First-principles data

(11-20)-oriented Cd2MgSeTe2 surface (No. 156), 4.5 Å film | DFT (PBE) | theoretical E_g: 2.26 eV
GeAsSe, neutral selenium-site vacancy in a sheet, 24-atom cell | DFT (PBEsol) (remark: doubtful) | CBM depth below vacuum: 4.37 eV
(11-20)-oriented BeGeAs2 surface (No. 160), 7.6 Å film | DFT-LDA | E_surf: 0.94 J/m²
(11-20)-oriented GaInPSb surface (No. 156), 8.5 Å film | revPBE+D3(BJ) (remark: doubtful: it includes the strain energy of another functional's geometry) | E_surf: 0.44 J/m²
Sc2SeTe2 (No. 166), 2D form, 1 layer | PBE+D3(BJ) | CBM depth below vacuum: 4.97 eV
RbCs3Br2I2 (No. 107) | DFT (PBEsol) | ε(0): 8.4
CsGaS2-mC16 (C2/c) | DFT (r2SCAN) | cell parameter a: 7.493 Å | b-axis length: 12.33 Å | c-axis length: 5.923 Å | theoretical density: 3.515 g/cm³ | average distance from each atom to its closest neighbor: 2.638 Å | lattice parameter β (conventional cell): 112.9 deg; vs expt.: a = 7.432, b = 12.22, c = 5.911 Å (powder, X-ray diffraction, on the paper's own axes)
Mg4SO3 (No. 221) | PBE+D3(BJ) | V/N: 11.6 A^3/atom
(10-11)-oriented VTa2N3 surface (No. 189), 4.8 Å film | DFT (r2SCAN) | VBM depth below vacuum: 3.94 eV
MoSSe (No. 156), 2D form, 5 layers | rVV10 | cleaving energy: 0.50 J/m²
sinoite (disilicon dinitride oxide), (0 1 0) surface plane, 5.5 Å film | DFT (PBE) | E_surf: 1.97 J/m²
Sn3MgO4 (No. 107), neutral oxygen-site vacancy, 32-atom cell, from the pure elements | MACE-MPA-0+D3(BJ) (machine-learned potential) | formation enthalpy: 4.12 eV
NiCoV2Si2 (No. 115), niobium-on-vanadium substitution, 1 in 8 | DFT (r2SCAN) | net spin magnetic moment per cell: 3.942 Bohr magnetons | maximum spin magnetic moment on a single atom: 0.669 Bohr magnetons
LiBiO3 (R-3c) | HSE06@PBE | theoretical E_g: 1.67 eV; vs expt.: LiBiO3 (Pccn): optical gap = 1.7 eV (diffuse reflectance)
(1 0 1)-oriented Mn2BaSb2 surface (No. 139), 4.2 Å film | DFT (PBEsol) (remark: not the ground state) | average distance from each atom to its closest neighbor: 2.747 Å | slab thickness between the outermost nuclei: 3.153 Å | shortest interatomic distance d_min: 2.578 Å
(1 0 0)-oriented ordered Cd0.5Zn0.5O surface (No. 31), 10.2 Å film | DFT (PBEsol) | average distance from each atom to its closest neighbor: 1.983 Å | slab thickness between the outermost nuclei: 8.851 Å | shortest interatomic distance d_min: 1.877 Å